Calculations on HfSnS4 (C2/m, No. 12) with vdW-DF-cx yield an atomic volume of 22 Å^3/atom.
Calculations on Co4HfZrSi2Ge2 (Amm2, No. 38) with GGA-PBE yield an atomic volume of 14 Å^3/atom.
Calculations on SnGe3Si8 (Cm) with GFN1-xTB (tight binding) yield an atomic volume of 23 Å^3/atom.
Calculations on TiNbRuAl2 (I4mm, No. 107) with GGA-PBEsol yield an atomic volume of 15 Å^3/atom.
As measured, SnS (Pnma) has a volume of 24.31 Å³/atom (diffraction). With GGA-PBE, we obtain for SnS (Pnma, No. 62) an atomic volume of 26 Å^3/atom.
With GGA-PBE, we obtain for KCuNb2O6 (R32, No. 155) an atomic volume of 12 Å^3/atom.
Experiment gives CoSi2 (Fm-3m) a volume of 12.87 Å³/atom (diffraction). With SevenNet-0 (machine-learned potential), we obtain for fluorite-type CoSi2 an atomic volume of 13 Å^3/atom.
Calculations on Mg2Cd2Zn3HgTe8 (Cm, No. 8) with GGA-PBEsol yield an atomic volume of 32 Å^3/atom.